At the r2SCAN level, TaMoN2 in Pnma shows a mean atomic volume of 10.4 Å3/atom.

According to PBEsol, the SrYRh2(001) surface in Pmmn has a WF of 2.54 eV.

Experiment gives ZnTe (F-43m) an electronic permittivity of 7.28. At the r2SCAN level, cubic zinc telluride shows an ε_elec from r2SCAN of 7.83.

At the HSE06 level, fresnoite-type barium titanium germanate in P4bm shows a calculated E_gap of 5.57 eV.

Experiment gives Ag2CrO4 (Pnma) a volume of 13.99 Å³/atom (diffraction). According to HSE06, orthorhombic silver chromate has a mean atomic volume of 14.5 Å3/atom.

According to r2SCAN, BaRh6SiAs3 in P-6m2 has a bulk elastic modulus of 178 GPa.

According to HSE06, B2SeS in R3m has a calculated min. direct gap of 4.31 eV and a calculated density of 3.22 g/cc.

At the r2SCAN level, Ti6Ni17Si7 in I4mm shows a shear modulus G of 105 GPa and an elastic modulus of 271 GPa.